| crystal | space group | case | lab value | functional | remark | V/N [Å3/atom] |
|---|---|---|---|---|---|---|
| D022 TaAl3 | I4/mmm | - | volume = 15.75 Å³/atom (293 K, diffraction) | MACE-MPA-0 (machine-learned potential) | - | 15.3 |
| TaMo3S7Te | Cm, no. 8 | (100) plane strained biaxially by -1.5% | - | r2SCAN+D3(BJ) | - | 18.7 |
| ordered Si0.5Ge0.5 | I-4m2, no. 119 | pressurized to 2 GPa | - | PET-OMat-S (machine-learned potential) | - | 17.0 |
| Fe2CoPd | P4/mmm, no. 123 | (001) plane strained biaxially by -3% | - | PBE | - | 12.5 |
| CuAsCl4 | C2/m | - | - | LDA | - | 21.1 |
| HfSiC2 | P3m1, no. 156 | - | - | PET-OMat-S (machine-learned potential) | - | 13.1 |
| alpha-GeTe | R3m | +3% biaxial strain in the (0001) plane | unstrained GeTe (Fm-3m): volume = 27.27 Å³/atom (diffraction) | MACE-MPA-0 (machine-learned potential) | - | 29.3 |
| L10 CoNi | P4/mmm, no. 123 | - | - | MEAM (force field) | - | 11.0 |
| Zn3PbSn2P6 | P-4m2 | - | - | SevenNet-l3i5 (machine-learned potential) | - | 23.9 |
| Sn2PbSiGe4 | Pm, no. 6 | - | - | r2SCAN+rVV10 | - | 27.1 |
| AuCuSn2 | P-3m1, no. 164 | ε_[0001] = -3%, uniaxial | - | PET-OMAD-S (machine-learned potential) | - | 20.1 |
| MgSnO3 | R3c, no. 161 | - | - | rigid-ion Morse (force field) | - | 11.2 |
| ordered Na0.5Li0.5BO2 | I-4, no. 82 | pressurized to 6 GPa | - | PBE | - | 7.8 |
| HfNbTi2Si4 | Pmmm | at 5 GPa | - | PBEsol | - | 14.8 |
| Pd2ScHg | Fm-3m, no. 225 | - | - | SevenNet-l3i5 (machine-learned potential) | - | 17.9 |
| VRuS4 | P2_1/c, no. 14 | pressurized to 5 GPa | - | MACE-MPA-0 (machine-learned potential) | - | 15.2 |
| ZrMoSi4 | P2, no. 3 | (010) plane strained biaxially by +1.6% | - | MACE-MPA-0 (machine-learned potential) | - | 15.3 |
| ordered Cd0.5Zn0.5Se | R3m, no. 160 | - | - | PBE+U | - | 26.7 |
| ordered W0.5Mo0.5S2 | P-6m2, no. 187 | (0001) plane strained biaxially by -2.4% | - | MACE-MPA-0+D3(BJ) (machine-learned potential) | - | 17.2 |
| CsBi2 | Fd-3m, no. 227 | - | - | LDA | - | 36.7 |
| tetragonal PbTiO3 | P4mm | - | volume = 12.63 Å³/atom (diffraction) | PBEsol | - | 12.6 |
| Ga5N2P3 | Imm2, no. 44 | - | - | PBEsol | - | 16.2 |
| TaW2Re | F-43m, no. 216 | - | - | r²SCAN | - | 16.1 |
| C11b Ti2Pd | - | - | volume = 16.00 Å³/atom (diffraction) | MACE-MPA-0 (machine-learned potential) | - | 16.0 |
| ordered WS0.5Se1.5 | P3m1, no. 156 | ε_[1-100] = -0.75%, uniaxial | - | r2SCAN+D3(BJ) | - | 19.7 |
| chalcopyrite LiInTe2 | - | (001) plane strained biaxially by +4.5% | - | SevenNet-l3i5 (machine-learned potential) | - | 35.4 |
| Ga2NSb | P3m1 | - | - | PBE | - | 19.9 |
| SnTiS2Se2 | P3m1, no. 156 | (0001) plane strained biaxially by +1% | - | rVV10 | - | 23.6 |
| ordered Ba0.5Ca0.5TiO3 | Amm2, no. 38 | - | - | rigid-ion Morse (force field) | doubtful | 12.1 |
| Ga3AsSb2 | P3m1 | +2.4% uniaxial strain along [1-100] | - | LDA | - | 26.3 |
| ZrPtSi | F-43m, no. 216 | - | ZrPtSi (Pnma): volume = 16.17 Å³/atom (295 K, diffraction) | SevenNet-0 (machine-learned potential) | - | 19.3 |
| HfSSe | P3m1, no. 156 | - | - | rev-vdW-DF2 | - | 23.6 |